Computed values

formula, space group, functional, result, measured
Ge2Rh3Sc3Si, P-62m, DFT-PBEsol, energy of formation -1.1 eV per atom, -
bismuth oxyselenide, I4/mmm, DFT-HSE06, lattice constant a 3.875 Å; lattice constant c 12.25 Å; density 9.552 g/cm³; mean distance to the nearest neighbour 2.503 Å; shortest distance from Se to its first shell of neighbours 3.283 Å; longest distance from Se to its first shell of neighbours 3.875 Å, "a = 3.89 Å (body-centred tetragonal layered, X-ray diffraction)"